First-principles data

formula & space group & system & theory & remark & result & experiment \\
\hline
cubic TaRu$_{2}$Cu & Fm$\bar{3}$m & - & BEEF-vdW & without LO-TO splitting & highest phonon wavenumber at q = 0 (without LO–TO splitting) 191 cm^-1 & - \\
tetragonal ordered Mg$_{0.5}$Cd$_{0.5}$Pt & I4/mmm & - & DFT (PBEsol) & - & volume per atom 16 Å³ per atom & - \\
tetragonal CrCu$_{3}$As$_{2}$ & P$\bar{4}$m2 & - & MS-B86bl & - & enthalpy of formation 0.0 eV atom⁻¹ & - \\
orthorhombic Ga$_{3}$PSb$_{2}$ & Pmm2 & - & r2SCAN meta-GGA & - & lattice constant a 4.177 angstrom; b-axis lattice constant 12.55 angstrom; cell parameter along the c axis 5.888 angstrom; volumetric mass density 5.205 g/cm^3; average nearest-neighbor distance 2.495 angstrom & - \\
WPtAg & P4/nmm & -2.4% biaxial strain in the (001) plane & EAM (force field) & - & volume per atom 16 Å³ per atom & - \\
LiGeNO & Pmmn & - & HSE06 hybrid DFT & - & computed lowest direct band-gap energy E$_{dir}$ 3.385 eV & - \\
tetragonal ordered Ge$_{0.2}$Si$_{0.8}$C & I$\bar{4}$ & - & GFN1-xTB (tight binding) & - & computed band gap 2.1 eV & - \\
hexagonal tungsten monohydride & P6$_{3}$/mmc & -3% isotropic strain within the (0001) plane & DFT-LDA & without LO-TO splitting & highest phonon wavenumber at q = 0 (without LO–TO splitting) 1128 cm^-1 & - \\
cubic Mg$_{3}$NSb & Pm$\bar{3}$m & +0.8% isotropic strain within the (001) plane & DFT (PBEsol) & - & strain energy 1.057 meV/atom; ⟨σ$_{∥}$⟩ (tension positive) 1.304 GPa & - \\
tetragonal VGeW & I4mm & - & SevenNet-l3i5 (machine-learned potential) & without LO-TO splitting & highest phonon wavenumber at q = 0 (without LO–TO splitting) 223 cm^-1 & - \\
tetragonal Ti$_{2}$ZnSn & I$\bar{4}$m2 & - & HSE06 hybrid DFT & - & enthalpy of formation -0.2 eV atom⁻¹ & - \\
HfZr3Al4 & Cm & - & DFT (PBEsol) & without LO-TO splitting & highest phonon wavenumber at q = 0 (without LO–TO splitting) 394 cm^-1 & - \\
Cs3TaO2S2 & Imm2 & at 1 GPa & r2SCAN meta-GGA & - & lattice constant a 6.753 angstrom; b-axis lattice constant 10.63 angstrom; cell parameter along the c axis 7.165 angstrom; volumetric mass density 4.364 g/cm^3; average nearest-neighbor distance 2.430 angstrom; minimum first-shell distance around O 1.804 angstrom & - \\
trigonal Cd$_{6}$S$_{2}$SeTe$_{3}$ & P3m1 & - & MS1 & - & computed lowest direct band-gap energy E$_{dir}$ 0.330 eV & - \\
rhombohedral Ti$_{2}$NiAl$_{3}$ & R$\bar{3}$m & - & HSE06 hybrid DFT & - & bulk modulus B$_{0}$ 139 GPa & - \\
orthorhombic RuRh$_{3}$ & Cmmm & - & PET-MAD-S 1.6 (machine-learned potential) & - & polycrystalline shear modulus in the Voigt-Reuss-Hill approximation 158.2 GPa; VRH-averaged elastic modulus E 393.1 GPa; ν (Hill average) 0.243; polycrystalline longitudinal elastic wave velocity v$_{l}$ 6.098 km/s; aggregate shear-wave velocity V$_{S}$ 3.555 km/s; θ$_{D}$ from the mean sound velocity 491.9 K & Rh0.75Ru0.25 (alloy, Fm-3m): Debye temperature = 396.9 K (calorimetric, from 1.4 to 4.2 K data, low-temperature specific heat) \\
trigonal Mg$_{2}$HgZn$_{3}$Se$_{6}$ & P3m1 & - & HSEsol & - & volume per atom 24 Å³ per atom & - \\
cubic MgLaScCd & F$\bar{4}$3m & - & DFT (PBEsol) & - & volume per atom 26 Å³ per atom & - \\
orthorhombic InGa$_{3}$SbAs$_{3}$ & Amm2 & at p = 1 GPa & M06 & - & computed lowest direct band-gap energy E$_{dir}$ 1.174 eV & - \\
rhombohedral Mg$_{2}$BiSbO$_{6}$ & R$\bar{3}$ & - & DFT (PBEsol) & - & low-frequency dielectric constant 23 & - \\
orthorhombic TaPd$_{5}$ & Cmmm & - & MACE-MPA-0 (machine-learned potential) & - & volume per atom 16 Å³ per atom & - \\
tetragonal osmium tetroxide & I$\bar{4}$2m & at p = 2 GPa & DFT-LDA & - & min. optical phonon freq. at Γ (imag. as negative) 151.9 cm^-1 & - \\
orthorhombic CsRbLi$_{4}$As$_{2}$ & Pmm2 & - & WC & - & computed band gap 0.6 eV & - \\
trigonal RbZnGaBr$_{6}$ & P312 & - & PET-OMAD-S (machine-learned potential) & - & polycrystalline shear modulus in the Voigt-Reuss-Hill approximation 6.75 GPa; VRH-averaged elastic modulus E 17.84 GPa; second-order elastic constant C$_{11}$ 35.66 GPa; second-order elastic constant C$_{12}$ 16.48 GPa; second-order elastic constant C$_{13}$ 10.52 GPa; second-order elastic constant C$_{33}$ 16.86 GPa & - \\
CaGe4O9 & C2 & -0.5% biaxial strain in the (010) plane & r2SCAN meta-GGA & - & lattice constant a 7.172 angstrom; b-axis lattice constant 11.17 angstrom; cell parameter along the c axis 4.691 angstrom; volumetric mass density 4.670 g/cm^3; average nearest-neighbor distance 1.801 angstrom; minimum first-shell distance around Ca 2.402 angstrom & unstrained CaGe4O9 (hexagonal): density = 4.61 g/cm³ \\
tetragonal KCaP & P4/nmm & - & DFT (PBEsol) & - & θ$_{D}$ from the mean sound velocity 258.3 K & - \\
tetragonal YZn$_{2}$Ge & P4/mmm & +2.4% biaxial (001) strain at constant perpendicular cell length & DFT-LDA & - & min. optical phonon freq. at Γ (imag. as negative) 72.34 cm^-1 & - \\
GeAlGaO4 & Cc & - & r2SCAN meta-GGA & - & hole conductivity effective mass (directional harmonic mean) 2.090 m_e; largest normal-mode wavenumber at the simulation cell's Brillouin-zone center 963.5 cm^-1; energy relative to the composition-weighted average of GeGa$_{2}$O$_{4}$ and GeAl$_{2}$O$_{4}$ in their Ama2 forms 2.464 meV/atom & - \\
rhombohedral Mo$_{3}$N$_{2}$ & R$\bar{3}$m & - & HSE06 hybrid DFT & - & enthalpy of formation -0.3 eV atom⁻¹ & - \\
monoclinic Ag$_{2}$Al$_{2}$Se$_{3}$Te & C2 & -2% isotropic strain within the (001) plane & MN15 & - & computed band gap 3.6 eV & - \\
C40 chromium disilicide & - & - & HSE06 hybrid DFT & - & volume per atom 11 Å³ per atom & volume = 12.02 Å³/atom (diffraction) \\
Sc4RhPd3 & P4/mmm & - & DFT-LDA & - & computed band gap 0.0 eV & - \\